Computed values

When AlBaGe (space group P63/mmc) is calculated with linear response in PBEsol, the electron-phonon mass enhancement parameter λ is 1.17.
When LiTiO2 (space group Pmc21) is calculated with DFT (r2SCAN), the magnetization M is 0.13 μ_B/atom.
When the (001) face of Al4CuSc (space group P4/mmm) is calculated with DFT (r2SCAN), the surface energy σ is 1.54 J/m^2.
When CeCa6O8 (space group Fm-3m) is calculated with hybrid DFT (HSE06), the volume per atom is 15.1 Å3/atom.
When the (100) surface of HgZn2AsI3 (space group Pmm2) (another cut) is calculated with r²SCAN+rVV10, the surface energy σ is 0.30 J/m^2.
When the (10-10) face of Zr3ScTe4 (space group P-3m1) is calculated with r²SCAN+rVV10, the E_vac − EF is 3.73 eV.
When Si (Fd-3m) is measured, the shear modulus is 66.2 GPa and the Young's modulus is 160 GPa (roughly). We ran DFT (r2SCAN) on open-framework silicon (Si24) (space group Cmcm) and found that its G is 60 GPa and its modulus of elasticity in tension is 147 GPa.
When AlCu2BSe4 (space group I-4) is calculated with hybrid DFT (HSE06), the calculated E_gap is 2.64 eV.
We ran DFT (r2SCAN) on π-ytterbium borate and found that its formation energy is -3.15 eV atom⁻¹.
When V4BeSe8 (space group F-43m) is calculated with DFT (r2SCAN), the compression modulus is 68 GPa.
We ran Boltzmann equation in r²SCAN+U on VZnCuO4 (space group Imma) and found that its κC/(κP + κC) at room temperature (r2SCAN+U phonon BTE) is 6.93 % and its r2SCAN+U BTE mode-averaged phonon linewidth normalized by frequency at room temperature is 3.32 %.
When SnPtO4 (space group I4/m) (temperature: 300) is calculated with DFT (r2SCAN), the lattice thermal conductivity along the most conductive direction at room temperature (BTE, r2SCAN) is 58.01 W m-1 K-1, the isotope-pure κph at room temperature, averaged over directions (BTE, r2SCAN) is 26.69 W m-1 K-1, the fractional four-phonon contribution to the inverse lifetime of heat-carrying phonons at room temperature from Boltzmann transport theory at the r2SCAN level is 5.0 %, the MFP below which phonons contribute 50% of κ_lat at room temperature (r²SCAN, BTE) is 138.9 nm, the κph,a (300 K, r2SCAN BTE) is 9.48 W m-1 K-1 and the lattice contribution to the thermal conductivity along b at room temperature (Boltzmann transport, r2SCAN meta-GGA) is 9.48 W m-1 K-1.
We ran r²SCAN+rVV10 on the (010) face of C4H11NBr2 (space group Pnma) and found that its surface energy σ is 0.21 J/m^2.
When Sc3LiSb4 (space group Pm-3m) is calculated with DFT (r2SCAN), the compression modulus is 61 GPa.
We ran DFT (r2SCAN) on the (112) surface of ZnGa2GeN4 (space group I-42m) (remark: may be polar) and found that its surface energy σ is 2.51 J/m^2.
We ran DFT (r2SCAN) on WVCsO6 (space group Cc) and found that its volume per atom is 14.7 Å3/atom.